When Nb substituting for Hf in HfTiN2 (P4/mmm) (1 in 8) is calculated with MACE-MPA-0 (machine-learned potential), the energy of substitution is 1.48 eV. We ran MACE-MPA-0 (machine-learned potential) on the (1 0 0) surface of Pt2InAs (Pmn2_1, orthorhombic) (7.4 Å film) and found that its surface energy σ is 0.90 J m-2. When a neutral vacant S site in Mo2STe3 (P3m1, trigonal) (24-atom cell) is calculated with rVV10 (remark: doubtful), the net μ_spin per cell is 0.125 Bohr magnetons and the largest local spin magnetic moment μ_spin is 0.036 Bohr magnetons. When the (110) surface of AlSb (Cmcm) (4.2 Å film) is calculated with GGA-PBEsol, the surface energy σ is 0.36 J m-2. We ran r2SCAN meta-GGA on a sheet of Bi4Te3Se3 and found that its computed largest eigenvalue gap in the neighborhood of the Fermi level is 1.167 eV and its computed E_gap (HOMO-LUMO) is 1.167 eV. When a Li dopant on an Ag site in B11 TiAg (1 in 16) is calculated with GGA-PBEsol, the cell length a is 2.865 angstrom, the c-axis length is 8.056 angstrom, the ⟨d⟩ from the doped site to its 12 NNs is 2.877 angstrom and the per-atom volume change ΔV/V_0 is -0.313 %. When the (110) surface of KH (Fm-3m) (11.9 Å film) is calculated with PET-OMat-S (machine-learned potential), the surface energy σ is 0.28 J m-2. When the (111) surface of W (Im-3m) (3.6 Å film) is calculated with WC, the computed band gap E_g is 0.00 eV. Experiment gives bulk W (Im-3m) a band gap of 0 eV (a metal, no gap). We ran GGA-PBEsol on a neutral vacant Al site in cubic Laves phase CaAl2 (24-atom cell, Ca-rich) and found that its E_f is 1.00 eV. When the (1 0 0) surface of cubic GeTe (6.0 Å film) is calculated with PBEsol+SOC, the IP is 4.03 eV. We ran GGA-PBE on a C dopant on a N site (site 1 of 4) in GeSi2N4 (P2_1/m, monoclinic) (1 in 16) and found that its net μ_spin per cell is 1 Bohr magnetons and its largest local spin magnetic moment μ_spin is 0.233 Bohr magnetons. When the (101) surface of SrCo2As2 (I4/mmm) (7.4 Å film) is calculated with MACE-MPA-0 (machine-learned potential), the surface energy σ is 0.94 J m-2. When a Mg dopant on an In site in K2NaInP2 (C2/c, monoclinic) (1 in 4) is calculated with SevenNet-0 (machine-learned potential), the energy of substitution is -0.57 eV. When a Co dopant on a Fe site in BaFe2Al9 (P6/mmm, hexagonal) (1 in 4) is calculated with LAK (remark: doubtful: it includes the strain energy of another functional's geometry), the energy of substitution is -1.25 eV. We ran GGA-PBEsol on the (11-20) surface of AgCrTe2 (P-3m1) (4.2 Å film) and found that its average nearest-neighbor distance is 2.684 angstrom, its distance between the top and bottom atomic planes of the slab is 2.757 angstrom and its shortest interatomic distance is 2.634 angstrom. We ran DFT-LDA on a sheet of CrSiTe3 (R-3, rhombohedral) (2 layers) and found that its largest local spin magnetic moment μ_spin is 2.830 Bohr magnetons and its direction-averaged hole mass m_h (harmonic mean) is 0.246 m0. When a sheet of CdI2-type VTe2 (2 layers) is calculated with r2SCAN+rVV10 (remark: doubtful), the work function φ is 4.74 eV. As measured, VTe2 (P-3m1) has a work function of 4.7 eV (film, 1 layer, (001) face, 300 K, synchrotron photoemission). We ran r2SCAN meta-GGA on PtNiGeSi (Pmc2_1, orthorhombic) and found that its V/N is 14.1 Å^3/atom. When Ni3In2Bi2 (C2/m, monoclinic) is calculated with PET-OMat-S (machine-learned potential), the V/N is 19.6 Å^3/atom. We ran GGA-PBE on GaAl3PAs3 (R3m, rhombohedral) and found that its V/N is 22.9 Å^3/atom. When a N dopant on an O site (site 1 of 7) in Mg3Zn4O7 (Cm, monoclinic) (14.3% N) is calculated with GGA-PBEsol, the cell length a is 14.24 angstrom, the b-axis lattice constant is 3.185 angstrom, the c-axis length is 7.976 angstrom, the ⟨d⟩ from the doped site to its 4 NNs is 1.995 angstrom and the per-atom volume change ΔV/V_0 is 0.656 %. We ran GGA-PBE on the (11-20) surface of MnZnTe2 (R3m, rhombohedral) (8.7 Å film) (remark: not the ground state; doubtful: it includes the strain energy of another functional's geometry) and found that its surface energy σ is 0.32 J m-2. We ran GGA-PBE on SnSi3Ge4 (P-43m) and found that its D_calc is 4.314 g cm⁻³, its average nearest-neighbor distance is 2.472 angstrom, its cell length a is 5.748 angstrom, its Sn–neighbour distance averaged over the 4 closest atoms is 2.604 angstrom and its Si–neighbour distance averaged over the 4 closest atoms is 2.453 angstrom. When a sheet of pyrochroite H2MnO2 (P-3m1) (1 layer) is calculated with HSE06 hybrid DFT (remark: not the ground state), the computed band gap E_g is 1.93 eV.